Task: estimate the PBE+D3(BJ) result for CuGaBr4 (space group C2/m).
Answer: enthalpy of formation -0.7 eV atom⁻¹

Task: estimate the PBEsol result for KInS₂ (space group R-3m, No. 166) (biaxially strained by +1.5% in the (0001) plane).
Answer: directionally averaged hole effective mass (harmonic mean) 0.663 m_0, energy difference ΔE with respect to the unstrained lattice 3.270 meV per atom and average in-plane normal stress (+ tensile, − compressive) 1.500 GPa

Task: estimate the r²SCAN result for Nb3WS8 (space group Cmmm) (at 6 GPa).
Answer: atomic volume 19 Å³ per atom

Q: What does PET-MAD-S 1.6+D3(BJ) (machine-learned potential) give for Mo₄S₆SeTe (space group Pm, No. 6) (sheared by +0.75% between the [010] and [001] axes)?
A: The energy difference ΔE with respect to the unstrained lattice is 0.076 meV per atom and the shearing stress is 0.128 GPa.

Task: estimate the r2SCANh result for Sr₂TiSnO₆ (space group I4/m, No. 87) (ε_[100] = -0.8%, uniaxial).
Answer: computed Eg^dir 4.474 eV

Q: What does PBE give for Au₃VSe₃S (space group R3m, No. 160)?
A: The ρ_calc is 6.920 g cm⁻³, the nearest-neighbor distance averaged over all atoms is 2.404 Å, the lattice constant a is 8.418 Å, the unit-cell parameter c is 10.68 Å and the average V-site bond length (4 nearest neighbors) is 2.398 Å.

Q: What does PBE give for MgCdSiGeO6 (space group R3) (+2.25% biaxial strain in the (0001) plane, other dimensions held)?
A: The CBM effective mass is 0.28 m_0.

Task: estimate the HSE06 result for Ba₂ZrTiO₆ (space group Fm-3m, No. 225) (R3m symmetry prior to optimization).
Answer: computed Eg^dir 3.857 eV

Task: estimate the PET-MAD-S 1.6 (machine-learned potential) result for antiperovskite Sc3InN (space group Pm-3m) (-4.5% biaxial strain in the (001) plane, other dimensions held) (remark: without LO-TO splitting).
Answer: maximum zone-center phonon frequency (no LO-TO splitting) 583 1/cm

Q: What does r²SCAN give for Mn₂Te₃ (space group R-3c, No. 167) (biaxially strained by +0.8% in the (0001) plane)?
A: The magnetic moment per atom is 0.0 μ_B/atom.

Task: estimate the PBE+D3(BJ) result for GaPI (space group P-3m1).
Answer: ρ_calc 5.220 g cm⁻³, nearest-neighbor distance averaged over all atoms 2.641 Å, lattice constant a 3.957 Å, unit-cell parameter c 10.68 Å and average P-site bond length (9 nearest neighbors) 3.002 Å

Q: What does PBEsol give for GeSc₂S₂Te₂ (space group I-4m2, No. 119)?
A: The atomic volume is 24 Å³ per atom.

Task: estimate the PBE result for fcc Co (antiferromagnetic order between adjacent (001) planes).
Answer: magnetic moment per atom 0.0 μ_B/atom
Measurements on Co (fcc, Fm-3m) find a saturation moment per atom of 1.7 μB (approximate value).

Q: What does PET-OMat-S (machine-learned potential) give for bcc Li (initial structure: BCC)?
A: The atomic volume is 20 Å³ per atom.
In experiments on Li (Im-3m), the volume is 21.61 Å³/atom (293 K, diffraction).

Task: estimate the r²SCAN result for an atomically thin sheet of HfPtS₂Se₂.
Answer: EA 5.1 eV

Task: estimate the rev-vdW-DF2 result for Mo4Se3Te5 (space group Pm) (remark: doubtful).
Answer: CBM effective mass 0.52 m_0